DFT results

Task: estimate the HSE06 result for Cu5AgAl6Si11P20Se4 in P1, no. 1 (NM calculation).
Answer: cell volume per atom 19 Å³/atom

Task: estimate the r2SCAN result for ZnV4N3 in P-6m2, no. 187.
Answer: cell volume per atom 10 Å³/atom

Q: What does r²SCAN+U give for Li3MoO4 in Pc?
A: The cell volume per atom is 9 Å³/atom.

Task: estimate the optB86b-vdW result for PdPb3Bi2 in P4/nmm, no. 129.
Answer: cell volume per atom 28 Å³/atom

Q: What does r2SCAN give for Cs6TlMnO6 in P21/m?
A: The cell volume per atom is 27 Å³/atom.

Q: What does r²SCAN+rVV10 give for ordered Ba0.5Sr0.5O in Fd-3m, no. 227?
A: The cell volume per atom is 19 Å³/atom.

Q: What does r²SCAN+rVV10 give for Ba(BrO3)2 in Pa-3, no. 205?
A: The cell volume per atom is 18 Å³/atom.
Experimentally, Ba(BrO3)2 (C2/c) has a volume of 17.99 Å³/atom (diffraction).

Q: What does HSE06+D3 give for CO2-III in Cmce?
A: The cell volume per atom is 15 Å³/atom.
In experiments on CO2 (Pa-3), the volume is 14.82 Å³/atom (150 K, diffraction).

Task: estimate the r2SCAN result for CrF2 in P21/c.
Answer: cell volume per atom 13 Å³/atom
As measured, CrF2 (P21/c) has a volume of 12.96 Å³/atom (diffraction).

Task: estimate the rev-vdW-DF2 result for Hg2S2O6 in P-1, no. 2.
Answer: cell volume per atom 16 Å³/atom

Q: What does r²SCAN+rVV10 give for Tl2GeS4 in P21/c?
A: The cell volume per atom is 26 Å³/atom.

Task: estimate the r²SCAN+rVV10 result for CdIn2SnN4 in Pmn2_1, no. 31.
Answer: cell volume per atom 15 Å³/atom

Q: What does r2SCAN give for MnHg2In4Pb2 in P2/m, no. 10?
A: The cell volume per atom is 26 Å³/atom.

Q: What does r²SCAN+rVV10 give for CsIn2SbAs in Pmmn, no. 59?
A: The cell volume per atom is 34 Å³/atom.

Task: estimate the r2SCAN result for Mg3Zn(O2)4 in R-3.
Answer: cell volume per atom 9 Å³/atom

Q: What does HSEsol give for AgAu3I4 in C2, no. 5?
A: The cell volume per atom is 33 Å³/atom.

Q: What does r2SCAN give for SrLu3AlSiO9 in P21/c?
A: The cell volume per atom is 13 Å³/atom.

Q: What does r²SCAN+U give for SmMoO3 in Pnma, no. 62?
A: The cell volume per atom is 13 Å³/atom.

Task: estimate the r²SCAN+U result for CaCo3Ti4O12 in R3.
Answer: cell volume per atom 10 Å³/atom

Task: estimate the r²SCAN+U result for TiV2O6 in C2/m, no. 12.
Answer: cell volume per atom 12 Å³/atom

Q: What does r2SCAN give for SrPb2CdO6 in R3, no. 146?
A: The cell volume per atom is 15 Å³/atom.

Task: estimate the r2SCAN result for Y6ZrN7 in R-3.
Answer: cell volume per atom 14 Å³/atom

Q: What does r2SCAN give for BiO2 in P6_3/mmc, no. 194?
A: The cell volume per atom is 36 Å³/atom.
Experiment gives BiO2 (P21/m) a volume of 23.80 Å³/atom (298 K, diffraction).

Task: estimate the r²SCAN+rVV10 result for GaBi3 in R-3m, no. 166.
Answer: cell volume per atom 30 Å³/atom

Task: estimate the r²SCANh result for ordered Mg0.5Cd0.5S in R3m, no. 160.
Answer: cell volume per atom 24 Å³/atom

Task: estimate the r²SCAN+rVV10 result for ordered Cs0.5K0.5GaO2 in Pbca, no. 61.
Answer: cell volume per atom 16 Å³/atom

Q: What does r2SCAN give for ordered CaTa0.5Nb0.5O2F in Pma2, no. 28?
A: The cell volume per atom is 13 Å³/atom.

Task: estimate the r2SCAN result for La3Ga5O12 in Ia-3d.
Answer: cell volume per atom 13 Å³/atom

Task: estimate the r2SCAN result for La3YNi2Ti2O12 in P-1, no. 2.
Answer: cell volume per atom 12 Å³/atom

Task: estimate the r²SCAN+rVV10 result for ordered NaSn0.5Ge0.5Br3 in R3, no. 146.
Answer: cell volume per atom 32 Å³/atom

Q: What does r2SCAN give for AlSbO4 in Cmmm?
A: The cell volume per atom is 10 Å³/atom.

Task: estimate the r2SCAN result for Ti4CN2 in Cmmm.
Answer: cell volume per atom 11 Å³/atom